First-principles data

Q: What does r2SCANh give for Mg3HgSn4As8 in P-4?
A: The computed VBM–CBM gap is 0.92 eV.

Task: estimate the HSE06 result for monoclinic rubidium perchlorate in P2₁/m, monoclinic.
Answer: computed VBM–CBM gap 7.94 eV

Q: What does HSEsol give for tetragonal PtPb₃₁Se₃₂ in P4/mmm, tetragonal?
A: The computed VBM–CBM gap is 0.26 eV.

Task: estimate the r2SCAN result for rhombohedral thallium bismuth sulfide in R-3m, rhombohedral.
Answer: computed VBM–CBM gap 0.72 eV
In experiments on it, the band gap is 0.4 eV.

Task: estimate the r2SCAN+rVV10 result for tetragonal In₄CdPt₃Cs in P-4m2, tetragonal.
Answer: computed VBM–CBM gap 0.00 eV

Q: What does HSE06 give for Sm3Cu3Sb4 in I-43d (remark: 4f levels left out)?
A: The computed VBM–CBM gap is 0.50 eV.

Task: estimate the r2SCAN+rVV10 result for tetragonal Ca₂Cs₃Cl₇ in I4/mmm, tetragonal.
Answer: computed VBM–CBM gap 5.85 eV

Q: What does HSE06 give for triclinic titanium(IV) iodate in P-1, triclinic?
A: The computed VBM–CBM gap is 3.75 eV.

Q: What does HSE06 give for monoclinic Zr₂N₂Te in C2/c, monoclinic?
A: The computed VBM–CBM gap is 1.52 eV.

Q: What does HSE06 give for trigonal In₁₁C₃N₁₅ in P31m, trigonal?
A: The computed VBM–CBM gap is 1.24 eV.

Task: estimate the HSE06 result for rhombohedral RbScC₂O₆ in R-3, rhombohedral.
Answer: computed VBM–CBM gap 5.44 eV

Task: estimate the HSE06 result for cubic potassium bismuthate in Pn-3, cubic.
Answer: computed VBM–CBM gap 2.17 eV
Measurements on KBiO3 (phase not stated) find a band gap of 2.04 eV.

Q: What does DD-RSH-CAM with spin-orbit coupling give for rhombohedral silicon ditelluride in R3, rhombohedral?
A: The computed VBM–CBM gap is 2.13 eV.

Q: What does r2SCAN+rVV10 give for monoclinic RuCa₂Cl₆ in C2/m, monoclinic?
A: The computed VBM–CBM gap is 2.00 eV.

Task: estimate the r2SCAN result for Y7Cr8O24 in Cm.
Answer: computed VBM–CBM gap 0.17 eV

Task: estimate the r2SCANh result for monoclinic RhCu₈La₇O₁₆ in C2/m, monoclinic.
Answer: computed VBM–CBM gap 2.88 eV

Task: estimate the HSE06 result for Ba2TaP3 in Cmcm.
Answer: computed VBM–CBM gap 0.30 eV

Q: What does HSE06+D3 give for orthorhombic Cu₃LiI₄ in Pnma, orthorhombic?
A: The computed VBM–CBM gap is 3.20 eV.

Q: What does DD-r2SCANH with spin-orbit coupling give for NbVO5 in Pnma?
A: The computed VBM–CBM gap is 3.94 eV.

Q: What does HSE06 give for monoclinic InPt₂K₂ in C2/c, monoclinic?
A: The computed VBM–CBM gap is 0.00 eV.

Q: What does r2SCAN+rVV10 give for tetragonal Cu₅₇S₈ in P4mm, tetragonal?
A: The computed VBM–CBM gap is 0.00 eV.

Q: What does r2SCANh give for rhombohedral silver tantalate in R-3c, rhombohedral?
A: The computed VBM–CBM gap is 3.21 eV.

Task: estimate the HSE06 result for CsGaO2 in I-42d.
Answer: computed VBM–CBM gap 5.05 eV

Q: What does HSE06 give for hexagonal lithium niobite in P-6m2, hexagonal?
A: The computed VBM–CBM gap is 2.46 eV.

Q: What does DD-RSH-CAM with spin-orbit coupling give for orthorhombic arsenic pentoxide in Pnma, orthorhombic?
A: The computed VBM–CBM gap is 4.79 eV.

Task: estimate the r2SCAN result for triclinic TlPt₃Pd₅SrSi₈ in P1, triclinic.
Answer: computed VBM–CBM gap 0.00 eV

Q: What does r2SCAN+U give for alpha-bismuth oxide?
A: The computed VBM–CBM gap is 2.77 eV.
In experiments on it, the band gap is 2.8 eV (approximate).

Q: What does HSE06 give for trigonal Nb₂HgBa₃O₉ in P-3m1, trigonal?
A: The computed VBM–CBM gap is 4.14 eV.

Task: estimate the HSE06 result for tetragonal Cu₂BaSe₂ in I4/mmm, tetragonal.
Answer: computed VBM–CBM gap 1.22 eV
Experiment gives Cu2BaSe2 (Pnma) a band gap of 1.63 eV (diffuse reflectance).

Q: What does r2SCAN give for monoclinic Lu₃Ba₄NaH₆O₆ in P2₁/c, monoclinic?
A: The computed VBM–CBM gap is 3.52 eV.

Q: What does r2SCAN+rVV10 give for MoGa3Al12Sb15P in R3m?
A: The computed VBM–CBM gap is 0.18 eV.

Task: estimate the HSE06 result for LiSi2N3 in Cmc21.
Answer: computed VBM–CBM gap 6.50 eV
Experimentally, it has an optical gap of 6.4 eV (the energy of exciton creation, at an unstated temperature, by diffuse reflectance).